Calculated properties

compound & space group & system & functional & remark & result & observed \\
\hline
SbSiTe3(0001) & No. 148 & - & the study of adsorption in HSE06+D4 (starting from r2SCAN+rVV10's structures) & - & adsorption energy E_ads of CO calculated using HSE06 with the D4 dispersion correction -0.10 eV & - \\
high-temperature clinopyroxene LiCrSi2O6 & - & - & r2SCAN+U & the magnetic order is undecided & maximum local magnetic moment 2.40 μ_B; net magnetization 0.00 T; lowest energy among non-FM spin configurations, referenced to FM 0.0 meV per magnetic atom & LiCrSi2O6 (P21/c): ordered moment = 2.06 μB (for Cr, by neutron diffraction) \\
La17Bi6GaO36 & No. 1 & - & r2SCANh & - & net magnetization 0.0 μB per atom & - \\
ScTi2N(110) & No. 65 & - & r2SCAN meta-GGA & - & surface energy γ 2.0 J/m2 & - \\
GeSiSe3 & No. 12 & - & r2SCAN+D4 & - & net magnetization 0.0 μB per atom & - \\
KGe3AsP2 & No. 26 & H_i & the study of a defect in DD-RSH-CAM (with r2SCAN+rVV10's lattice and size correction) & - & DD-RSH-CAM acceptor transition level of the defect relative to the valence band maximum 1.53 eV; DD-RSH-CAM depth of the defect's deepest level from the nearer band edge 0.25 eV; interstitial H donor level below the CBM (DD-RSH-CAM) 0.25 eV; ΔE_form(H_i, q = +1, EF = E_VBM) from DD-RSH-CAM with a H2(g) reservoir 0.02 eV & - \\
CoV2Se4 & No. 12 & - & r2SCAN meta-GGA & - & cell volume per atom 19 Å^3/atom & - \\
Ti8C4O3 & No. 12 & - & r2SCAN meta-GGA & - & crystallographic density Dx 5.04 g/cm3; E_hull (compound itself excluded from the hull) 39 meV/atom; E_coh 6.80 eV/atom; electronic density of states at the Fermi level N(EF) 0.42 per eV per atom & - \\